Calculated properties

| Formula | Symmetry | System | measured | Method | Remark | Result |
|---|---|---|---|---|---|---|
| rhombohedral In2ScYN4 | R-3m | R-3m order with 0% unlike pairs | - | DFT (PBEsol) | - | volume 12.6 Å3/atom |
| cubic AlCuCo | F-43m | +1.5% biaxial strain in the (111) plane, other dimensions held | - | DFT (PBE) | - | D(E) averaged from about 0.2 eV below to about 0.2 eV above E_F 1.142 states/eV per atom; average band velocity magnitude at E_F 2.430 10⁵ m/s; spin polarization near E_F -50.12 %; maximum local spin moment 0.894 μB; average in-plane stress (tensile positive) 2.918 GPa |
| monoclinic Ta2ScLuO8 | Cm | -3% uniaxial strain along [100] | - | r2SCAN meta-GGA | - | calculated smallest valence-to-conduction band gap at the same k-point 4.395 eV |
| monoclinic Ni2GeSi | P2_1/m | +2.4% uniaxial strain along [100], other dimensions held | - | DFT (PBEsol) | doubtful | energy difference ΔE with respect to the unstrained lattice 6.026 meV atom⁻¹ |
| monoclinic Mo3WO12 | Pm | -1.2% uniaxial strain along [100] | - | rev-vdW-DF2 | - | lattice parameter along the a axis 3.822 Å; b 3.731 Å; lattice parameter c 14.25 Å; mass per unit volume 5.423 g cm⁻³; avg. NN distance r_NN 1.780 Å; shortest W nearest-neighbour distance 1.710 Å |
| Ga3Al3As2Sb4 | Cm | - | - | PET-OMat-S (machine-learned potential) | - | Debye temperature derived from elastic moduli 279.8 K |
| orthorhombic NiCuCo2 | Cmmm | - | - | MACE-MPA-0 (machine-learned potential) | - | frequency of the lowest Γ-point optical mode (negative values denote imaginary frequencies) 92.63 cm^-1 |
| Cu2Bi2SbNCl2 | R3m | at 1.5 GPa | - | DFT-LDA | - | volume 19.3 Å3/atom |
| hexagonal boron nitride | - | -2.25% biaxial strain in the (0001) plane, other dimensions held | unstrained BN (hexagonal, AA' stacking, P63/mmc): highest zone-centre phonon 1366 cm⁻¹ (Raman spectroscopy) | rev-vdW-DF2 | without LO-TO splitting | highest optical phonon frequency at Γ 1474 cm^-1 |
| orthorhombic Ti2ZrHfO8 | C222 | -1.5% uniaxial strain along [010] | - | r2SCAN meta-GGA | - | d_max from Hf to its first coordination shell 2.133 Å; mean ε_trans 0.458 % |
| Ag3Sb | P63/mmc | - | Ag3Sb (Pmm2): volume 18.93 Å³/atom (diffraction) | r2SCAN meta-GGA | - | volume 21.0 Å3/atom |
| rock-salt lutetium monotelluride | Fm-3m | - | volume 26.48 Å³/atom (diffraction) | DFT (PBEsol) | - | volume 26.3 Å3/atom |